First-principles data

Experimentally, ScCl3 (R-3) has a volume of 26.11 Å³/atom (293 K, diffraction). Calculations on rhombohedral ScCl3 (R-3) with PET-MAD-S 1.6+D3(BJ) (machine-learned potential) yield a volume of 25.8 Å^3/atom.

Calculations on monoclinic ZrTe2 (C2/m) with PBEsol yield a volume of 28.5 Å^3/atom.